First-principles data

According to r²SCAN+D4, harmonic, BiBr3 [Cmcm] has a lowest optical phonon at Γ (negative if imaginary) by r2SCAN of -46 cm⁻¹, a highest phonon at Γ without the LO shift by r2SCAN of 165 cm⁻¹, a lowest phonon among the waves that double the cell (negative if imaginary) by r2SCAN of -44 cm⁻¹, a most imaginary phonon (negative, or 0 if there is none) by r2SCAN of -46 cm⁻¹ and a top of the phonon spectrum by r2SCAN of 178 cm⁻¹.
According to r²SCAN, harmonic, Hf3Ir2PdAl3 [P-62m] has a lowest optical phonon at Γ (negative if imaginary) by r2SCAN of 102 cm⁻¹, a highest phonon at Γ without the LO shift by r2SCAN of 329 cm⁻¹, a lowest phonon among the waves that double the cell (negative if imaginary) by r2SCAN of -36 cm⁻¹, a most imaginary phonon (negative, or 0 if there is none) by r2SCAN of -36 cm⁻¹ and a top of the phonon spectrum by r2SCAN of 338 cm⁻¹.
At the r²SCAN, harmonic level, ZrLi2Br4Cl2 [Cc] shows a lowest optical phonon at Γ (negative if imaginary) by r2SCAN of 30 cm⁻¹, a highest phonon at Γ without the LO shift by r2SCAN of 321 cm⁻¹, a lowest phonon among the waves that double the cell (negative if imaginary) by r2SCAN of 15 cm⁻¹, a most imaginary phonon (negative, or 0 if there is none) by r2SCAN of 0 cm⁻¹, a top of the phonon spectrum by r2SCAN of 338 cm⁻¹ and a mean phonon frequency by r2SCAN of 146 cm⁻¹.
According to r²SCAN, harmonic, CaO2 (calcium dioxide) [Pa-3] has a lowest optical phonon at Γ (negative if imaginary) by r2SCAN of 121 cm⁻¹, a highest phonon at Γ without the LO shift by r2SCAN of 893 cm⁻¹, a lowest phonon among the waves that double the cell (negative if imaginary) by r2SCAN of -61 cm⁻¹, a most imaginary phonon (negative, or 0 if there is none) by r2SCAN of -61 cm⁻¹ and a top of the phonon spectrum by r2SCAN of 893 cm⁻¹.
At the r²SCAN+rVV10, harmonic level, SnCl2 [P31m] shows a lowest optical phonon at Γ (negative if imaginary) by r2SCAN of -12 cm⁻¹, a highest phonon at Γ without the LO shift by r2SCAN of 257 cm⁻¹, a lowest phonon among the waves that double the cell (negative if imaginary) by r2SCAN of -33 cm⁻¹, a most imaginary phonon (negative, or 0 if there is none) by r2SCAN of -33 cm⁻¹ and a top of the phonon spectrum by r2SCAN of 272 cm⁻¹.
According to r²SCAN+rVV10, harmonic, VO(PO4) (oxovanadium(V) phosphate) [P4/nmm] has a lowest optical phonon at Γ (negative if imaginary) by r2SCAN of -43 cm⁻¹, a highest phonon at Γ without the LO shift by r2SCAN of 1136 cm⁻¹, a lowest phonon among the waves that double the cell (negative if imaginary) by r2SCAN of 68 cm⁻¹, a most imaginary phonon (negative, or 0 if there is none) by r2SCAN of -43 cm⁻¹ and a top of the phonon spectrum by r2SCAN of 1183 cm⁻¹.
At the r²SCAN, harmonic level, LiGeCl3 [P6_3] shows a lowest optical phonon at Γ (negative if imaginary) by r2SCAN of 59 cm⁻¹, a highest phonon at Γ without the LO shift by r2SCAN of 350 cm⁻¹, a lowest phonon among the waves that double the cell (negative if imaginary) by r2SCAN of 19 cm⁻¹, a top of the phonon spectrum by r2SCAN of 350 cm⁻¹, a mean phonon frequency by r2SCAN of 155 cm⁻¹ and a ratio of the lowest phonon gap's upper edge to its lower (1 if there is no gap) by r2SCAN of 1.09.
According to r²SCAN, harmonic, Ba2CdB2O6 [R-3m] has a lowest optical phonon at Γ (negative if imaginary) by r2SCAN of 47 cm⁻¹, a highest phonon at Γ without the LO shift by r2SCAN of 1217 cm⁻¹, a lowest phonon among the waves that double the cell (negative if imaginary) by r2SCAN of 39 cm⁻¹, a most imaginary phonon (negative, or 0 if there is none) by r2SCAN of 0 cm⁻¹, a top of the phonon spectrum by r2SCAN of 1328 cm⁻¹ and a mean phonon frequency by r2SCAN of 428 cm⁻¹.
According to r²SCAN, harmonic, ZnCa2Li [Fm-3m] has a lowest optical phonon at Γ (negative if imaginary) by r2SCAN of 97 cm⁻¹, a highest phonon at Γ without the LO shift by r2SCAN of 275 cm⁻¹, a lowest phonon among the waves that double the cell (negative if imaginary) by r2SCAN of 63 cm⁻¹, a most imaginary phonon (negative, or 0 if there is none) by r2SCAN of 0 cm⁻¹, a top of the phonon spectrum by r2SCAN of 281 cm⁻¹ and a mean phonon frequency by r2SCAN of 146 cm⁻¹.
At the harmonic phonons (r²SCAN, with PBE+U's Born charges) level, NiCN2 (nickel cyanamide) [P6_3/mmc] shows a lowest optical phonon at Γ (negative if imaginary) by r2SCAN of 57 cm⁻¹, a highest phonon at Γ without the LO shift by r2SCAN of 2142 cm⁻¹, a lowest phonon among the waves that double the cell (negative if imaginary) by r2SCAN of 39 cm⁻¹, a most imaginary phonon (negative, or 0 if there is none) by r2SCAN of 0 cm⁻¹, a top of the phonon spectrum by r2SCAN of 2191 cm⁻¹ and a mean phonon frequency by r2SCAN of 568 cm⁻¹. Experimentally, NiCN2 (P63/mmc) has a highest zone-centre phonon of 2040 cm⁻¹ (powder, infrared absorption in KBr).
According to r²SCAN, harmonic, VLiN2 [Pna2_1] has a lowest optical phonon at Γ (negative if imaginary) by r2SCAN of 168 cm⁻¹, a highest phonon at Γ without the LO shift by r2SCAN of 926 cm⁻¹, a lowest phonon among the waves that double the cell (negative if imaginary) by r2SCAN of 106 cm⁻¹, a most imaginary phonon (negative, or 0 if there is none) by r2SCAN of 0 cm⁻¹, a top of the phonon spectrum by r2SCAN of 952 cm⁻¹ and a mean phonon frequency by r2SCAN of 434 cm⁻¹.
At the r²SCAN, harmonic level, LiScO2 [I41/amd] shows a lowest optical phonon at Γ (negative if imaginary) by r2SCAN of 150 cm⁻¹, a highest phonon at Γ without the LO shift by r2SCAN of 524 cm⁻¹, a lowest phonon among the waves that double the cell (negative if imaginary) by r2SCAN of 111 cm⁻¹, a most imaginary phonon (negative, or 0 if there is none) by r2SCAN of 0 cm⁻¹, a top of the phonon spectrum by r2SCAN of 767 cm⁻¹ and a mean phonon frequency by r2SCAN of 363 cm⁻¹.